{"formula": "CuPt-ordered GaInSb₂", "sg": "R3m, No. 160", "xc": "PBE+D3(BJ)", "lowest optical phonon frequency at Γ (imaginary shown as negative) [cm⁻¹]": 41.13}
{"formula": "N₂RuTa", "sg": "P6̄, No. 174", "case": "under 1.5 GPa", "xc": "LDA", "D(E) averaged from about 0.4 eV below to about 0.4 eV above EF [states/eV per atom]": 0.658}
{"formula": "paraelectric LN", "sg": "R3̄c, No. 167", "case": "under 4 GPa", "xc": "PW91", "computed smallest valence-to-conduction band gap at the same k-point [eV]": 2.748, "measured": "LiNbO3 (R3c) at ambient pressure: smallest direct gap 4.0 eV (single crystal, 298 K, direct transition)"}
{"formula": "Mg₂O₅Zn₃", "sg": "Cm, No. 8", "xc": "SevenNet-0 (machine-learned potential)", "bulk modulus [GPa]": 122}
{"formula": "FeCoPt", "sg": "C2/m", "xc": "PBEsol", "mean atomic volume [Å^3/atom]": 12.6}
{"formula": "WMoSeSTe2", "sg": "P3m1", "xc": "rev-vdW-DF2", "unit-cell parameter a [Å]": 3.382, "c [Å]": 26.65, "ρ [g/cm3]": 8.128, "mean nearest-neighbour (NN) spacing [Å]": 2.573, "shortest Mo–X distance (X in the first shell) [Å]": 2.442, "maximum first-shell Mo–neighbour separation r_max [Å]": 2.726}
{"formula": "AlGa₂N₃", "sg": "P3m1, No. 156", "case": "P3m1 ordering, 33% unlike pairs", "xc": "HSE03", "computed Eg [eV]": 3.73, "measured": "AlGa2N3 (alloy, P63mc): band gap 4.09 eV (film, photoluminescence peak)"}
{"formula": "AlGaN₂", "sg": "P3m1, No. 156", "case": "under biaxial strain of +1.5% in the (0001) plane", "xc": "PET-MAD-S 1.6 (machine-learned potential)", "strain-induced change in total energy [meV per atom]": 6.775, "mean in-plane stress (negative in compression) [GPa]": 6.432}
{"formula": "NaPSr", "sg": "P6̄2m, No. 189", "case": "under biaxial strain of +0.5% in the (0001) plane", "xc": "PET-MAD-S 1.6 (machine-learned potential)", "lowest optical phonon frequency at Γ (imaginary shown as negative) [cm⁻¹]": 88.82}
{"formula": "Hg₂Na", "sg": "Fd3̄m, No. 227", "case": "under 2.5 GPa", "xc": "r²SCAN", "remark": "doubtful", "D(E) averaged from about 0.2 eV below to about 0.2 eV above EF [states/eV per atom]": 0.360}
{"formula": "HfZrO4", "sg": "Pc", "case": "+0.75% biaxial strain in the (100) plane", "xc": "vdW-DF", "computed Eg [eV]": 3.79}
{"formula": "Pb₂ZrTiO₆ (PZT 50/50)", "sg": "I4/m, No. 87", "xc": "r²SCAN", "mean atomic volume [Å^3/atom]": 13.2}
{"formula": "Co₃SiSn₃", "sg": "Cm, No. 8", "xc": "PBEsol", "D(E) averaged from about 0.2 eV below to about 0.2 eV above EF [states/eV per atom]": 0.614}
{"formula": "CuPt-ordered AsGa₂Sb", "sg": "R3m, No. 160", "xc": "PBE", "mean atomic volume [Å^3/atom]": 27.4}
{"formula": "hcp La", "sg": "P63/mmc", "xc": "LDA", "lowest optical phonon frequency at Γ (imaginary shown as negative) [cm⁻¹]": 21.14}
{"formula": "WAsBr", "case": "sheet, +2% biaxial strain in its plane", "xc": "r²SCAN", "lowest optical phonon frequency at Γ (imaginary shown as negative) [cm⁻¹]": 136.0}